DFT results

[HSE06 with spin-orbit coupling where it matters, over all directions] LaWN3 (R3c): electron band mass = 1.00 m0
[r²SCAN] (10-1)-oriented monoclinic CLi2O3 surface: surface energy γ = 0.4 J m-2
[derived from AMSET without the carriers' screening of phonons (r2SCAN's bands fitted to HSE06's, with spin-orbit coupling), and from the phonons' Boltzmann equation (r2SCAN)] CdCu2SSe3Si (Cm): peak n-type ZT at 600 K with the lattice thermal conductivity scaled from 300 K = 0.191
[HSE] pseudowollastonite-type GeO3Sr: V/N = 16 Å^3/atom; vs experimental value: volume = 15.91 Å³/atom (293 K, diffraction)
[phonons at Γ and the response to a field (r2SCAN)] orthorhombic perovskite O3SrZr (Pnma): AMSET input static dielectric constant ε0 = 35.7, effective polar phonon energy = 72 meV
[Boltzmann equation in PET-OMat, on a structure that the potential relaxed and DFT didn't] FeCrTeO6 (P42nm), temperature: 300: avg. phonon linewidth/frequency (300 K, BTE, ML potential) = 0.84 %, off-diagonal fraction κOD/κL at 300 K (phonon Boltzmann transport, MLFF) = 1.43 %, proportion of heat-carrying phonon scattering due to 4-phonon interactions at 300 K (Peierls-Boltzmann equation, machine-learning force field) = 2.9 %, mean free path above which phonons carry half of the heat at 300 K (Boltzmann transport, machine-learned potential) = 83.5 nm
[r2SCAN, with independent particles] Sr2CoO4 (I4/mmm): 248 nm k value of the film = 0.61, Re(ñ) of the film at 248 nm = 1.95
[r²SCAN] CaCuSn intermetallic (P6_3/mmc): formation enthalpy = -0.4 eV/atom